First-principles data

Crystal & Symmetry & System & Method & Remark & Result & observed \\
\hline
Cd4As2Br3 & No. 205 & - & PBE & - & E_form -0.52 eV/atom & - \\
TiBr2 & P-3m1 & - & revTPSS & it relaxed far from the starting structure & spin contribution to the Ti magnetic moment 1.40 μB & - \\
P-phase NaNbO3 & Pbcm & - & vdW-DF-cx & - & cell parameter a 5.516 angstrom; lattice parameter b 5.576 angstrom; lattice constant c 15.527 angstrom & a = 5.503, b = 5.568, c = 15.516 Å (diffraction, on the paper's own axes) \\
cubic Laves phase LaAl2 & No. 227 & - & optB86b-vdW & - & average volume per atom 22.1 Å³/atom & - \\
CuSO4·5H2O & No. 2 & - & rVV10 & - & net magnetic moment μ 0.05 μ_B/atom & - \\
Ni3V2O8 & No. 64 & - & PBE+D3 & D3 may have made this false & average volume per atom 10.6 Å³/atom & volume = 10.65 Å³/atom (diffraction) \\
cubic perovskite BaTiO3 & - & - & B3LYP & - & C33 293 GPa; C44 132 GPa; C66 132 GPa & C44 = 119 GPa (cubic) \\
NiCO3 & R-3c & - & LAK & - & spin contribution to the Ni magnetic moment 1.71 μB & ordered moment = 1.9 μB (for Ni, at 4.5 K, by neutron diffraction, on a powder) \\
B2 NiGa & - & - & optB86b-vdW & - & E_form -0.36 eV/atom & formation enthalpy = -89.7 kJ/mol, or -0.465 eV per atom (give or take 0.02, by high-temperature direct synthesis calorimetry) \\
La4Cu6MnS10 & No. 2 & - & AM05 & - & cell parameter a 6.502 angstrom; lattice parameter b 7.218 angstrom; lattice constant c 8.711 angstrom; interaxial angle alpha 83.27 °; interaxial angle β 74.11 °; lattice angle γ 89.76 ° & - \\
CdI2-type GeI2 & P-3m1 & - & MS2 & - & theoretical direct band gap 2.37 eV & band gap = 2.59 eV (optical measurement) \\
delta-AlO(OH) & No. 31 & - & HSE06 & - & C33 343 GPa; C44 162 GPa; C66 128 GPa & - \\
tetragonal AgInSe2 & - & - & vdW-DF-cx & - & cell parameter a 6.113 angstrom; lattice constant c 11.844 angstrom & a = 6.102, c = 11.69 Å (chalcopyrite, 298 K) \\
perovskite KZnF3 & - & - & PBE0 & - & cell parameter a 4.076 angstrom & a = 4.05 Å \\
Y5Pb3 & No. 193 & - & revPBE+D3 & - & E_form -0.64 eV/atom & formation enthalpy = -535.2 kJ/mol (direct isoperibol calorimetry) \\
ZrW2O8 & No. 198 & - & r2SCAN & - & G_iso 32.3 GPa; isotropic modulus of elasticity E 87.5 GPa; orientation-averaged Poisson's ratio 0.353; C11 155 GPa; C12 72.0 GPa; C13 72.0 GPa & C11 = 128.4 GPa (alpha, cubic, 300 K, resonant ultrasound), C12 = 75.5 GPa (0 K, resonant ultrasound) \\
B3 BeS & - & - & rev-vdW-DF2 & - & theoretical direct band gap 5.62 eV & - \\
hcp Re & P63/mmc & - & B3LYP & - & characteristic Debye temperature Θ 391 K & Debye temperature = 416 K (compiled low-temperature limit) \\
WAl4 & No. 8 & - & r2SCAN+rVV10 & - & average volume per atom 15.8 Å³/atom & - \\
chalcopyrite CdGeAs2 & - & geometry optimized at the r²SCAN+rVV10 level & r2SCAN+rVV10 with independent particles and HSE06's gap, where absorption reaches 1 per μm & - & theoretical optical band gap energy 0.76 eV & band gap = 0.57 eV \\
cubic SrTiO3 & Pm-3m & - & PBEsol & - & E_form -3.25 eV/atom & formation enthalpy = -1671 kJ/mol (298 K, Kubaschewski's thermochemical tables) \\
BaSm2CuO5 & Pnma & - & PBE & of the electrons alone, at long wavelengths & optical refractive index 2.57; refractive index anisotropy (Δn) 0.517 & - \\
CaZn2N2 & No. 164 & - & PBE+D3 & - & E_form -0.47 eV/atom & - \\
KPb2Cl5 & No. 14 & - & LDA & the highest of several in any direction & zone-center LO phonon frequency 232 cm^-1 & - \\
szomolnokite (FeSO4·H2O) & C2/c & - & r2SCAN+U & - & average volume per atom 10.2 Å³/atom & volume = 10.10 Å³/atom (113 K, diffraction) \\
face-centered cubic Ir & - & - & optB86b-vdW & - & average volume per atom 14.3 Å³/atom & volume = 14.15 Å³/atom (diffraction) \\
PbVO3Cl & No. 62 & - & BEEF-vdW & - & average volume per atom 18.2 Å³/atom & - \\
SrSeO4 & P21/c & - & RPBE & - & average volume per atom 16.2 Å³/atom & volume = 14.52 Å³/atom (diffraction) \\
chalcopyrite CuAlS2 & No. 122 & - & PBEsol & - & average volume per atom 18.1 Å³/atom & volume = 18.38 Å³/atom (diffraction) \\
zinc-blende HgTe & - & - & revPBE+D3 & - & bulk modulus B_0 41 GPa & bulk modulus = 42.3 GPa \\
Eu3S4 & No. 220 & - & vdW-DF3-opt2 & - & spin contribution to the Eu magnetic moment 6.43 μB & - \\
Cs2CdSn3Se8 & P212121 & - & revPBE & it relaxed far from the starting structure & average volume per atom 43.3 Å³/atom & volume = 33.44 Å³/atom (293 K, diffraction) \\